Formula, Space group, Functional, Result, experiment
double perovskite TaPrBa2O6, C2/m, "the Hubbard-I limit (on PBEsol, with multiplets scaled to measurement)", valency of the f-element ion within the Hubbard-I approximation 3; VB → f electron transfer energy in the Hubbard-I limit 5.6 eV, -
lepidocrocite (FeO2H), Cmc21, r²SCAN+rVV10, "maximum local moment m_max 3.81 μ_B; saturation magnetization 0.00 T; lowest energy among non-FM spin configurations, referenced to FM -178 meV per magnetic atom", "FeO2H (Pnma): ordered moment = 4.45 μB (powder, for Fe, neutron diffraction); FeO2H (goethite, Pnma): saturation magnetisation = 0.0025 T (weak moment from uncompensated spins at vacancies)"
B1 LaTe, -, PBEsol, magnetic moment 0.00 Bohr magnetons per atom, -
Be11CP6, P1, r²SCAN+rVV10, volume per atom 12.0 Å3/atom, -